DFT results

crystal; symmetry; system; theory; remark; result; experiment
HfTi₂GeO₈; #35; neutral Ti vacancy defect (site 2 of 2), vs. pure elements, 24 atoms/cell; MACE-MPA-0 (machine-learned potential); -; E_f 14.2 eV; -
FePtNi₂(110) surface; #47; thickness t = 8.5 Å; r2SCAN meta-GGA; -; magnetization M 1.3 μB per atom; -
ZnCl2; P42/nmc; -; HSE06@PBE; -; calculated band-gap energy 5.2 eV; -
δ-GaSe; #186; two-dimensional crystal, 3-layer stack; HSE06@PBE; -; calculated Eg (direct) 1.972 eV; GaSe (P63mc): band gap 3.5 eV (film, 1 layer, 77 K, scanning tunnelling spectroscopy)
TiMoTe4; P-6m2; neutral Mo vacancy, 24-atom cell; rev-vdW-DF2; -; "average nearest-neighbor outward relaxation at the defect site -0.057 angstrom; largest host-atom relaxation distance 0.071 angstrom"; -
SnPbGe₂Se₄; #6; -; optB88-vdW; -; direction-averaged hole mass mh (harmonic mean) 0.368 m_0; -
antifluorite Mg₂Sn(110) surface; -; thickness t = 11.9 Å; DFT (PBEsol); -; specific surface energy 0.7 J m⁻²; -
half-Heusler TiPtGe(110) surface; -; thickness t = 8.4 Å; DFT (PBEsol); -; specific surface energy 2.2 J m⁻²; -
monoclinic ZrO2; P21/c; (010) surface, 5.2 Å film; HSE06@PBE; -; EA 1.4 eV; ZrO2 (phase not stated): electron affinity 2.07 eV
TiO₂-II; #60; -; HSE03; -; "calculated maximum gap around the Fermi energy 3.756 eV; calculated energy separation between the highest filled and lowest empty states 3.756 eV"; TiO2 (Pbcn): band gap 3.18 eV (powder, nanostructure, valence-loss EELS and UV-VIS diffuse reflectance)
B₄PN₃; #215; -; SevenNet-l3i5 (machine-learned potential); -; "shear modulus (VRH average) 195.9 GPa; aggregate Young's modulus Y (VRH) 499.5 GPa; ω_max(Γ) of the simulation cell 1141 cm⁻¹; energy of mixing ΔE_mix (reference states: BN and BP, both in space group F4̄3m) 421.1 meV atom⁻¹; Poisson's ratio νH in the Hill approximation 0.275; Vickers hardness HV from an empirical formula 29.58 GPa"; -
Zr₂Sn₃Se₁₀; #12; -; PBE+D3(BJ); -; formation energy from the elements -0.7 eV atom⁻¹; -
Bi₂O₂S; #139; -; SCAN; doubtful: it includes the strain energy of another functional's geometry; formation energy from the elements -1.0 eV atom⁻¹; -
CsRbI2; R-3m; (11-20) surface, 5.4 Å film; HSE06@PBE; -; IP 6.1 eV; -
Lu₂IrAgBi₂; #160; Pd dopant on an Ag site, 1-in-4 replacement; DFT (PBE); -; density of electronic states g(E) within roughly 0.4 eV on either side of the Fermi level 0.174 states/eV per atom; -
Sr₂FeH₆; #225; neutral Fe self-interstitial, vs. pure elements, 36 atoms/cell; r2SCAN meta-GGA; -; E_f 2.7 eV; -
Hf₂ZrTiO₈; #111; neutral Ti-on-Hf antisite, vs. pure elements, 24 atoms/cell; PET-OMat-S (machine-learned potential); -; E_f 2.1 eV; -
In2SeS; P-3m1; sheet, 1 layer; SevenNet-0+D3(BJ) (machine-learned potential); -; formation energy from the elements -0.5 eV atom⁻¹; -
Ba₂TiMnO₆; #225; Na dopant on a Ba site, 1-in-8 replacement; WC; not the ground state; "net magnetic moment of the simulation cell (spin only) 11 Bohr magnetons; largest on-site spin moment 2.338 Bohr magnetons"; -
L12 AlCu₃; -; -; DFT (PBEsol); -; "density of electronic states g(E) within roughly 0.4 eV on either side of the Fermi level 0.299 states/eV per atom; Drude plasma energy ħω_p averaged over directions 8.888 eV; direction-averaged ρλ 6.998 10⁻¹⁶ Ω m²"; -
ordered WSe₁.₇₅Te₀.₂₅; #156; neutral W vacancy defect (site 2 of 4), vs. pure elements, 36 atoms/cell; DFT (PBEsol); doubtful: it includes the strain energy of another functional's geometry; E_f 4.9 eV; -
ordered Sn₀.₅Ge₀.₂₅Si₀.₂₅; #12; -; DFT (PBE); -; formation energy from the elements 0.1 eV atom⁻¹; -
Hg3Zn2CdS3Se3; P31m; neutral S-on-Se antisite, 36-atom cell, from the pure elements; DFT (PBEsol); -; E_f -0.1 eV; -
TiVO₄; #26; -; DFT (PBEsol); -; formation energy from the elements -2.8 eV atom⁻¹; -